Simulation summary

rhombohedral Ag1 As1 O1 Th1 in No. 166
functional: HSE06
theoretical band gap: 1.4 eV

orthorhombic Cu1 K1 Se3 Zr1 in No. 63
functional: HSE06
theoretical band gap: 1.0 eV
experiment: band gap 0.9 eV (powder, diffuse reflectance)

Y8O10(O2)F2 in P-1
functional: HSE06
theoretical band gap: 5.2 eV

tetragonal Ca15 O16 Zn1 in No. 141
functional: r²SCAN0
theoretical band gap: 6.2 eV

LiAlSi2As4 in I-4, start: r²SCAN
functional: GW (G0W0 from r²SCAN)
theoretical band gap: 2.0 eV

ZnHfO3 in R3c
functional: HSE06
theoretical band gap: 5.4 eV

tetragonal Ag15 Be8 Cu1 Ge8 O32 in No. 82
functional: HSE06
theoretical band gap: 1.4 eV

CsBa3(CN2)(N3)F4 in P-42m
functional: HSE06
theoretical band gap: 4.1 eV

trigonal Ba3 Ga3 Ge2 O14 Ta1 in No. 150
functional: HSE06
theoretical band gap: 5.3 eV

monoclinic Cs2 Hf1 Mg3 Se6 in No. 14
functional: HSE06
theoretical band gap: 2.7 eV

rhombohedral C1 La2 N4 Th3 in No. 166
functional: r2SCAN
theoretical band gap: 0.0 eV

tetragonal Mo1 O8 Pb2 W1 in No. 82
functional: QSGW
theoretical band gap: 5.0 eV